r²SCAN+SOC run on cubic PdCuZnAl (F-43m), (110)-oriented surface, 10.6 Å film finished: surface energy = 1.4 J m-2
DFT-HSE06 run on tetragonal ZrSnO4 (I-4m2), (100)-oriented surface, 5.9 Å film finished: calculated lowest direct band-gap energy E_dir = 4.134 eV
r²SCAN+SOC run on triclinic Pb6STe5 (P-1), sodium substituting for lead (NaPb) (next to 1 S and 5 Te), 1 in 12 (remark: doubtful: it includes the strain energy of another functional's geometry) finished: substitutional energy = -0.9 eV
HSE12s run on cubic FeRh2In (Fm-3m), (110)-oriented surface, 4.4 Å film finished: D(E) averaged from about 0.2 eV below to about 0.2 eV above EF = 0.314 states/eV per atom, spin polarisation in the vicinity of the Fermi level = -18.30 %, maximum spin magnetic moment on a single atom = 3.854 μB
DFT-r2SCAN run on triclinic W2CrTeO12 (P1), neutral oxygen vacancy (VO) (site 10 of 12), 32-atom cell, from the pure elements finished: formation energy E_f = 2.0 eV
DFT-r2SCAN run on YbNiAl (P31m), Sc substituting for Yb, 1 in 9 finished: D(E) averaged from about 0.4 eV below to about 0.4 eV above EF = 2.957 states/eV per atom
optB86b-vdW run on monoclinic ordered Hf0.5Ti0.5Te2 (P2/m) finished: D(E) averaged from about 0.2 eV below to about 0.2 eV above EF = 0.398 states/eV per atom
PBEsol+D3 run on tetragonal BaMgBiF (P4/nmm), (100)-oriented surface, 13.9 Å film (remark: doubtful: it includes the strain energy of another functional's geometry) finished: surface energy = 0.8 J m-2
DFT-r2SCAN run on orthorhombic BiVO4 (Pnna), hafnium substituting for vanadium (Hf_V), 1 in 8 finished: unit-cell parameter a = 5.737 Å, b-axis length = 11.17 Å, lattice constant c = 4.913 Å, average of the 4 shortest interatomic distances from the doping site = 2.015 Å, change in average atomic volume = 1.106 %
MACE-MPA-0 (machine-learned potential) run on tetragonal KFeAs (P4/nmm), (100)-oriented surface, 7.7 Å film finished: surface energy = 0.3 J m-2
DFT-PBEsol run on orthorhombic RuSb (Pnma) finished: unit-cell parameter a = 5.844 Å, b-axis length = 3.816 Å, lattice constant c = 6.506 Å, ρ_calc = 10.20 g/cc, nearest-neighbor distance averaged over all atoms = 2.607 Å, separation of the closest pair of atoms = 2.607 Å; vs measured: a = 5.961, b = 3.702, c = 6.58 Å (diffraction, on the paper's own axes)
vdW-DF3-opt2 run on tetragonal HfNbCN (P4mm) finished: D(E) averaged from about 0.4 eV below to about 0.4 eV above EF = 0.352 states/eV per atom
DFT-HSE06 run on tetragonal HfZr2Pd (P4/mmm) finished: D(E) averaged from about 0.4 eV below to about 0.4 eV above EF = 0.790 states/eV per atom
DFT-PBEsol run on orthorhombic K7TaAs4 (Pmn21), neutral potassium vacancy (VK) (16-fold site), 24-atom cell, from the pure elements finished: formation energy E_f = 1.0 eV
TM run on cubic ScNi (Pm-3m), (110)-oriented surface, 13.3 Å film (remark: doubtful: it includes the strain energy of another functional's geometry) finished: surface energy = 1.7 J m-2
DFT (LDA) run on cubic MnRu2As (Fm-3m) finished: calculated E_gap = 0.0 eV